DFT results

MnCr3Al2B4 [Cm] by DFT-PBEsol -> cell volume per atom 9.1 Å³/atom
B$_{5}$P$_{3}$Sb$_{2}$ [R3m], +1% biaxial strain in the (0001) plane by DFT-HSE06 -> theoretical E$_{g}$^dir 1.766 eV, strain-induced change in total energy 3.076 meV/atom, mean biaxial stress (tension positive) 3.443 GPa
Rb$_{2}$PbCd$_{2}$S$_{4}$ [C2/m] by PET-MAD-S 1.6 (machine-learned potential) -> lowest optical-branch frequency at the BZ center (negative for an imaginary mode) 30.08 cm^-1
Y$_{3}$PTe$_{2}$ [P$\bar{3}$m1] by MS2 -> electronic DOS in a window of about ±0.2 eV centered on the Fermi energy 0.441 states/eV per atom
gallium selenide [C2/m] by PET-MAD-S 1.6+D3(BJ) (machine-learned potential) -> cell volume per atom 24.6 Å³/atom; vs expt.: GaSe (P63/mmc): volume 24.24 Å³/atom (diffraction)
BaO$_{3}$ [Aea2], at 7.5 GPa by r²SCAN+D3(BJ) -> lowest optical-branch frequency at the BZ center (negative for an imaginary mode) -61.88 cm^-1, direction-averaged optical dielectric constant 3.185, long-wavelength index of refraction (isotropic average) 1.785
ordered BeCdSe$_{0.5}$Te$_{1.5}$ [Amm2] by DFT-PBEsol -> lowest optical-branch frequency at the BZ center (negative for an imaginary mode) 35.55 cm^-1
Sr$_{2}$AlO$_{4}$ [I4/mmm] by SevenNet-0 (machine-learned potential) -> cell volume per atom 13.3 Å³/atom